Relaxed structures from a DFT study of InGaZnO4 (R3m) with B on 6.25% of the Ga sites (7.7×10²⁰ cm⁻³); crystal with Ga and Zn in separate layers, periodic array of neutral dopants, at the undoped r2SCAN lattice

They can include metastable forms, forms that only their symmetry keeps from distorting, and reference structures, such as a clean host or a free molecule. Many lattices were held, and may come from another functional.

A doped cell (1 B, 15 Ga, 16 In, 64 O and 16 Zn atoms), relaxed in r2SCAN on the undoped crystal's lattice:
112
Lattice="-6.6213 3.8228 8.5883 6.6213 3.8228 8.5883 0 7.6456 -8.5883" pbc="T T T"
O -0.382 7.424 -6.094
O -0.06 3.876 -4.125
O -1.655 6.689 -4.126
O 1.58 6.715 -4.126
O -3.295 9.479 -4.127
O -0.016 9.479 -4.127
O 3.351 9.581 -4.091
In 0.005 7.648 -2.957
O 0 5.735 -1.953
O -1.655 8.601 -1.955
O 1.677 8.614 -1.976
O 4.966 10.513 -0.302
Zn -3.318 5.731 0.033
Zn 0.008 5.731 0.033
Zn -1.655 8.611 0.031
Zn 1.695 8.624 -0.009
O -1.655 4.74 0.535
O -3.344 7.666 0.535
O 0.034 7.666 0.535
O 0.002 1.853 0.596
O 1.682 4.763 0.554
O 3.362 7.673 0.597
O -5.015 10.544 0.596
O -1.655 10.544 0.554
O 1.705 10.544 0.596
Ga -0.069 1.809 2.53
O 1.616 2.829 2.535
O -1.655 2.858 2.521
Ga -1.655 4.77 2.52
Ga 1.661 4.775 2.509
O -3.301 5.741 2.45
O -0.01 5.741 2.45
O 3.324 5.787 2.536
Ga -3.318 7.651 2.52
Ga 0.008 7.651 2.52
Ga 3.365 7.756 2.531
O -4.974 8.606 2.523
O -1.655 8.59 2.45
O 1.664 8.606 2.523
O 4.966 9.043 2.494
Ga -5.089 10.505 2.53
Ga -1.655 10.52 2.509
Ga 1.778 10.505 2.53
O 3.693 11.247 2.494
O -3.364 11.454 2.536
O 0.053 11.454 2.536
B 4.966 10.512 2.984
O -4.921 4.804 4.435
O 1.61 4.804 4.435
O -1.655 10.461 4.435
O 4.966 4.732 4.498
O -1.655 4.78 4.473
O -3.31 7.645 4.473
O -0.001 7.645 4.473
O 3.371 7.698 4.463
O 1.73 10.538 4.462
O -0.04 13.403 4.498
In -1.655 2.862 5.535
In 1.651 2.866 5.473
In 3.309 5.738 5.472
In -4.971 8.604 5.537
In 1.66 8.604 5.537
In -3.313 11.465 5.473
In 0.003 11.465 5.473
In -3.31 5.735 5.567
In -0.001 5.735 5.567
In -1.655 8.6 5.568
In 4.966 8.594 5.636
In 3.305 11.471 5.632
O 3.172 3.903 6.548
O -1.655 12.264 6.548
O -3.306 3.797 6.592
O -0.004 3.797 6.592
O -4.987 6.706 6.592
O -1.655 6.69 6.627
O 1.676 6.706 6.592
O 4.966 6.663 6.613
O -3.335 9.567 6.592
O 0.024 9.567 6.592
O 3.311 9.558 6.635
O 1.634 12.437 6.612
Zn 3.335 3.808 8.537
Zn -1.655 12.452 8.537
Zn -3.337 3.822 8.576
Zn 0.026 3.822 8.576
Zn 4.966 6.645 8.58
Zn -4.98 6.667 8.577
Zn -1.655 6.69 8.625
Zn 1.67 6.667 8.577
Zn -3.298 9.581 8.577
Zn -0.012 9.581 8.577
Zn 1.616 12.447 8.579
O -3.33 5.723 9.138
O 0.02 5.723 9.138
O -1.655 8.625 9.139
O 1.629 8.586 9.143
O 3.308 5.675 9.185
O -0.051 11.496 9.185
O -1.655 6.69 11.019
Ga 3.379 5.632 11.118
Ga -3.317 5.731 11.135
Ga 0.007 5.731 11.135
O 1.694 6.652 11.123
Ga -1.655 8.609 11.135
Ga 1.649 8.598 11.098
O -0.014 9.61 11.124
Ga -0.055 11.579 11.119
In 1.66 6.689 14.062
In 0.002 9.561 14.061
In -1.655 6.69 14.448
O 0.139 7.726 15.136
Zn -0.025 7.631 17.125

A doped cell (1 B, 15 Ga, 16 In, 64 O and 16 Zn atoms), relaxed in r2SCAN on the undoped crystal's lattice:
112
Lattice="-6.6213 3.8228 8.5883 6.6213 3.8228 8.5883 0 7.6456 -8.5883" pbc="T T T"
O -0.365 7.435 -6.131
O -0.059 3.86 -4.127
O 1.593 6.722 -4.127
O -3.308 9.487 -4.127
O -0.003 9.487 -4.127
O 3.306 9.554 -4.137
O -1.655 6.69 -3.8
In -0.03 7.628 -2.938
O 1.669 8.609 -1.969
O 0.089 5.683 -1.886
O -1.655 8.704 -1.886
Zn 1.634 2.854 -0.005
Zn 3.311 5.759 -0.005
Zn 1.672 8.611 0
Zn -3.333 11.457 -0.005
Zn 0.022 11.457 -0.005
Zn -3.329 5.724 0.056
Zn 0.018 5.724 0.056
Zn -1.655 8.623 0.056
O 4.966 10.513 0.538
O -0.008 1.854 0.571
O -1.655 4.753 0.567
O 1.692 4.757 0.575
O -3.333 7.658 0.567
O 0.022 7.658 0.567
O 3.356 7.681 0.571
O -5.019 10.535 0.571
O 1.709 10.535 0.571
O -1.655 10.555 0.575
B 4.966 10.513 2.039
Ga -0.073 1.797 2.532
O -1.655 2.849 2.511
O 1.607 2.822 2.503
Ga -1.655 4.765 2.533
Ga 1.672 4.769 2.524
O -3.313 5.733 2.495
O 0.002 5.733 2.495
O 3.326 5.799 2.503
Ga -3.323 7.653 2.533
Ga 0.012 7.653 2.533
Ga 3.373 7.766 2.532
O -4.981 8.61 2.511
O -1.655 8.604 2.495
O 1.671 8.61 2.511
O 4.966 9.023 2.458
Ga -5.102 10.506 2.532
Ga -1.655 10.532 2.524
Ga 1.791 10.506 2.532
O 3.676 11.258 2.458
O -3.374 11.449 2.503
O 0.063 11.449 2.503
O -4.971 4.775 4.461
O -1.655 4.769 4.484
O 1.661 4.775 4.461
O 4.966 4.784 4.451
O -3.319 7.651 4.484
O 0.008 7.651 4.484
O 3.37 7.683 4.462
O -1.655 10.519 4.461
O 1.717 10.545 4.462
O 0.005 13.377 4.451
In -1.655 2.855 5.543
In 1.647 2.851 5.507
In 3.32 5.75 5.507
In -4.977 8.608 5.543
In 1.666 8.608 5.543
In -3.329 11.469 5.507
In 0.018 11.469 5.507
In -3.317 5.731 5.557
In 0.006 5.731 5.557
In -1.655 8.609 5.557
In 4.966 8.637 5.651
In 3.341 11.451 5.651
O -3.329 3.811 6.598
O 0.018 3.811 6.598
O 3.317 3.819 6.558
O -4.985 6.68 6.598
O -1.655 6.69 6.602
O 1.674 6.68 6.598
O 4.966 6.674 6.619
O -3.311 9.579 6.598
O 0.001 9.579 6.598
O -1.655 12.432 6.558
O 1.642 12.432 6.619
O 3.222 9.506 6.702
Zn 3.311 3.822 8.496
Zn -1.655 12.425 8.496
Zn -1.655 6.69 8.579
Zn 1.677 6.677 8.583
Zn 4.966 6.67 8.588
Zn -0.001 9.582 8.583
Zn 1.638 12.434 8.588
O -3.318 5.73 9.118
O 0.007 5.73 9.118
O -1.655 8.609 9.118
O 3.318 5.677 9.159
O 1.619 8.58 9.163
O -0.046 11.504 9.159
Ga 3.384 5.62 11.12
Ga -3.333 5.721 11.085
Ga 0.022 5.721 11.085
O 1.704 6.645 11.091
O -1.655 6.69 11.074
Ga -1.655 8.627 11.085
Ga 1.638 8.592 11.112
O -0.015 9.622 11.091
Ga -0.062 11.589 11.12
In -1.655 6.69 14.072
In 1.664 6.674 14.095
In -0.01 9.572 14.095
O -0.006 7.642 15.146
Zn -0.001 7.645 17.085
